[HSEsol] Ti2Ni4CdGa (space group P4/mmm): cell volume per atom = 12.8 Å3/atom
[PET-OMat-S+D3(BJ) (machine-learned potential)] Mg6S5Te (space group C2, #5) (remark: without LO-TO splitting): highest optical phonon frequency at Γ = 355 cm^-1
[r2SCAN meta-GGA] PbMgSe2 (space group C2/m): cell parameter a = 13.63 Å, unit-cell edge length b = 4.106 Å, lattice parameter c = 7.296 Å, density = 6.448 g/cm^3, mean nearest-neighbour distance = 2.847 Å
[HSE06 hybrid DFT] Ag2CuAlSe4 (space group I-4, #82): calculated E_gap = 0.00 eV
[HSE06 hybrid DFT] Cd6STe5 (space group P3m1, #156): calculated minimum direct band gap = 1.200 eV
[PBEsol+DMFT] Ca2Ni3P (space group R-3m, #166): largest lasting magnetic moment of any d shell in the paramagnetic regime = 0.051 μ_B, highest instantaneous on-site magnetic moment of the d electrons = 0.931 μ_B, quasi-particle mass in units of the bare band mass = 1.184
[HSE06+D3] In4Se5S3 (space group Cm, #8), Cm ordering, 44% unlike pairs: cell parameter a = 22.38 Å, unit-cell edge length b = 3.839 Å, lattice parameter c = 7.167 Å, density = 5.243 g/cm^3, mean nearest-neighbour distance = 2.477 Å, β (conventional cell) = 102.2 deg
[DFT (PBEsol)] La4Pt3Zn (space group Pmm2): mean density of states in a window of roughly ±0.2 eV centred on EF = 0.821 states/eV per atom
[PET-OMat-S (machine-learned potential)] Sr4SbPBr2 (space group P21/m, #11) (remark: without LO-TO splitting): highest optical phonon frequency at Γ = 253 cm^-1
[SCAN] Ag3HgSe2 (space group R32, #155): mean density of states in a window of roughly ±0.2 eV centred on EF = 0.163 states/eV per atom
[MEAM (force field)] Fe5CoNi (space group Cm, #8), under biaxial strain of -4.5% in the (100) plane, other dimensions fixed: E_strained − E_unstrained = 71.29 meV/atom, avg. in-plane stress (+ = tension) = -24.57 GPa
[evGW0@PBEsol] CdGeCl4 (space group C2/m, #12): calculated minimum direct band gap = 4.822 eV
[DFT (PBEsol)] CaLaMn4As4 (space group P4/mmm, #123): magnetic moment = 0.74 μ_B/atom
[rev-vdW-DF2] Se2S (space group C2, #5) (remark: doubtful: it relaxed to a cell whose proportions differ from the given one's by over 8%): cell volume per atom = 24.5 Å3/atom
[mBEEF] HfInSe2 (space group R-3m, #166): formation energy = -0.96 eV/atom
[r²SCAN+rVV10] W2TiS2Se4 (space group P3m1, #156) (remark: doubtful: it includes the strain energy of another functional's geometry): formation energy = -0.87 eV/atom
[DFT (PBEsol)] Ti2Ru4Ni2B (space group I4/mmm, #139): stiffness matrix element C33 = 333.9 GPa, stiffness matrix element C44 = 134.2 GPa, Poisson's ratio (Voigt–Reuss–Hill average) = 0.301, longitudinal sound speed in the polycrystalline material = 6.639 km s⁻¹, aggregate shear-wave velocity VS = 3.542 km s⁻¹, θD from the mean sound velocity = 509.2 K
[r2SCAN meta-GGA] TiCu2Al (space group P63/mmc, #194), -1.5% isotropic strain within the (0001) plane: strain component in the direction normal to (0001) = 0.901 %
[PET-MAD-S 1.6 (machine-learned potential)] BaLuTe2F (space group P4/mmm): stiffness matrix element C44 = 21.37 GPa, Poisson's ratio (Voigt–Reuss–Hill average) = 0.242, longitudinal sound speed in the polycrystalline material = 3.825 km s⁻¹, aggregate shear-wave velocity VS = 2.233 km s⁻¹, θD from the mean sound velocity = 236.0 K
[DFT (PBEsol)] MnCu4Cd5 (space group P4/mmm, #123): cell volume per atom = 15.7 Å3/atom
[DFT-LDA] Ta6GaSi (space group P-6m2, #187): cell volume per atom = 16.4 Å3/atom
[r2SCAN meta-GGA] PtIrGeSi (space group Pm, #6), +1.5% isotropic strain within the (010) plane: cell parameter a = 5.618 Å, unit-cell edge length b = 3.553 Å, lattice parameter c = 6.226 Å, density = 13.04 g/cm^3, mean nearest-neighbour distance = 2.443 Å, shortest bond length from Pt to its first coordination sphere = 2.434 Å
[HSE06 hybrid DFT] BaCaBiBr (space group R-3m, #166), uniaxial [1-100] strain of -3%: calculated minimum direct band gap = 2.387 eV
[r2SCAN meta-GGA] Ir2NiCuAl6 (space group Amm2, #38), pressurized to 10 GPa: mean density of states in a window of roughly ±0.2 eV centred on EF = 0.302 states/eV per atom
[PET-OMat-S (machine-learned potential)] Mg2Pt9Ir (space group P4/mmm, #123) (remark: without LO-TO splitting): highest optical phonon frequency at Γ = 281 cm^-1
[r2SCAN meta-GGA] La4PTe2Se (space group P2/m, #10), same cell size and shape as La4PTe2S: mean density of states in a window of roughly ±0.2 eV centred on EF = 0.440 states/eV per atom, G_VRH = 36.88 GPa, E_Hill = 94.47 GPa, Poisson's ratio (Voigt–Reuss–Hill average) = 0.281, longitudinal sound speed in the polycrystalline material = 4.381 km s⁻¹, aggregate shear-wave velocity VS = 2.418 km s⁻¹
[PET-OMat-S+D3(BJ) (machine-learned potential)] ilmenite-type ZnSnO3 (space group R-3, #148), uniaxial [0001] strain of -1%: cell volume per atom = 11.6 Å3/atom
[DFT (PBEsol)] Ba4RuAu (space group C2/m, #12): cell volume per atom = 41.0 Å3/atom
[r2SCAN meta-GGA] Cs2KTiF6 (space group Fm-3m, #225), -0.75% isotropic strain within the (111) plane: cell volume per atom = 18.7 Å3/atom; vs expt.: unstrained Cs2KTiF6 (Fm-3m): volume = 18.93 Å³/atom (diffraction)
[r²SCAN+D3(BJ)] Mo2V2STe7 (space group P3m1, #156): formation energy = -0.43 eV/atom
[mTASK] O1-NiO2 (space group P-3m1, #164), [0001] axis strained by +3%, remaining dimensions unchanged: calculated E_gap = 1.83 eV
[PET-OMAD-S (machine-learned potential)] Mg4Rh2PtAu (space group R-3m, #166): formation energy = -0.58 eV/atom